Calculations on Ni$_{5}$Zr in Cmmm, No. 65 (+1.6% uniaxial strain along [010], other dimensions held) with DFT (r2SCAN) yield a density of states within about 0.2 eV of the Fermi level of 1.022 states/eV per atom, an energy relative to the unstrained cell of 2.536 meV/atom and a uniaxial stress, positive in tension of 3.894 GPa. Calculations on Mg$_{6}$S$_{2}$SeTe$_{3}$ in Cm, No. 8 with hybrid DFT (HSE06) yield a computed smallest direct gap of 2.457 eV and a hole mass (harmonic mean over directions) of 0.487 m_e. Calculations on AgBaGa$_{3}$ in I$\bar{4}$m2, No. 119 with r2SCAN+rVV10 yield a density of states within about 0.2 eV of the Fermi level of 0.412 states/eV per atom. Calculations on Be3HgTe4 in P-43m (-1.5% biaxial strain in the (110) plane) with hybrid DFT (HSE06) yield a computed smallest direct gap of 1.673 eV. Calculations on AlGaMgS$_{3}$Te in P1, No. 1 with DFT (r2SCAN) yield a volume of 24.8 Å³ per atom. Calculations on B$_{4}$Cr in Immm, No. 71 (-1.6% uniaxial strain along [100]) with DFT (PBEsol) yield a lowest optical phonon at the zone centre (negative if imaginary) of 407.4 cm⁻¹. Calculations on Si3Se4 in Pbam (-1.6% uniaxial strain along [010]) with DFT (r2SCAN) (remark: without LO-TO splitting) yield a top optical phonon of 385 cm⁻¹. Calculations on HfTaWMo in Pmmm with HSEsol yield a volume of 17.0 Å³ per atom. Calculations on CoPdZr$_{4}$ in P4/mmm, No. 123 with SevenNet-l3i5 (machine-learned potential) yield an energy of formation of -0.34 eV per atom. With DFT (LDA), we obtain for Ba2LaRuO6 in R-3 (remark: not the ground state) a net moment of 0.29 μB per atom. Calculations on Cl$_{2}$HfI$_{4}$Rb$_{2}$ in C2/m, No. 12 with DFT (r2SCAN) yield a computed smallest direct gap of 2.742 eV. Calculations on Ta3Ru4Cu in Pmmm with hybrid DFT (HSE06) yield a volume of 15.0 Å³ per atom. With PET-OMat-S (machine-learned potential), we obtain for TiNiAg in I4mm a bulk modulus of 132 GPa. With PBEsol+D4, we obtain for Br$_{2}$IRb in R$\bar{3}$m, No. 166 an elastic Debye temperature of 113.3 K. Calculations on TaW2MoSi8 in Cmmm with DFT (PBEsol) yield an elastic Debye temperature of 616.2 K. Calculations on Ni$_{2}$TiZr in Amm2, No. 38 with DFT (PBEsol) yield a volume of 14.8 Å³ per atom. With DFT (LDA), we obtain for GePt in P2$_{1}$3, No. 198 an energy of formation of -0.32 eV per atom. Experimentally, GePt (Pnma) has a formation enthalpy of -90.79 kJ/mol (direct synthesis calorimetry). With r2SCAN+SOC, we obtain for AlCaGa$_{2}$Zn in I$\bar{4}$m2, No. 119 (-1.5% biaxial strain in the (001) plane) a density of states within about 0.2 eV of the Fermi level of 0.176 states/eV per atom, an energy relative to the unstrained cell of 4.153 meV/atom and a mean in-plane stress, positive in tension of -2.376 GPa. Calculations on Cu3Zn5 in Cmmm with MACE-MPA-0 (machine-learned potential) yield a shear modulus (Hill average) of 29.50 GPa, a Young's modulus (Hill average) of 80.24 GPa, a Poisson's ratio (Hill average) of 0.360, a longitudinal speed of sound in a polycrystal of 4.086 km/s, a transverse speed of sound in a polycrystal of 1.913 km/s and an elastic Debye temperature of 270.4 K. With r2SCAN+SOC, we obtain for Ag2IrCuAl2 in F222 (remark: doubtful: this method may have relaxed the cell to another structure than the given one) a density of states within about 0.2 eV of the Fermi level of 0.131 states/eV per atom. With DFT (r2SCAN), we obtain for AgAsSr$_{2}$ in R$\bar{3}$m, No. 166 a volume of 34.2 Å³ per atom. Calculations on AgScSeTe in R$\bar{3}$m, No. 166 with DFT (r2SCAN) yield a hole mass (harmonic mean over directions) of 0.719 m_e. Calculations on Se$_{5}$SnZn$_{4}$ in Imm2, No. 44 with DD-RSH-CAM yield a computed smallest direct gap of 1.880 eV. Calculations on Al$_{2}$InN$_{3}$ in I$\bar{4}$m2, No. 119 (at 10 GPa) with PET-OMat-S (machine-learned potential) yield a mean lattice thermal conductivity at 300 K of 104.3 W/(m K), a lattice thermal conductivity across the c axis at 300 K of 128.4 W/(m K) and a mean lattice thermal conductivity at 300 K with a single isotope of each element of 105.1 W/(m K).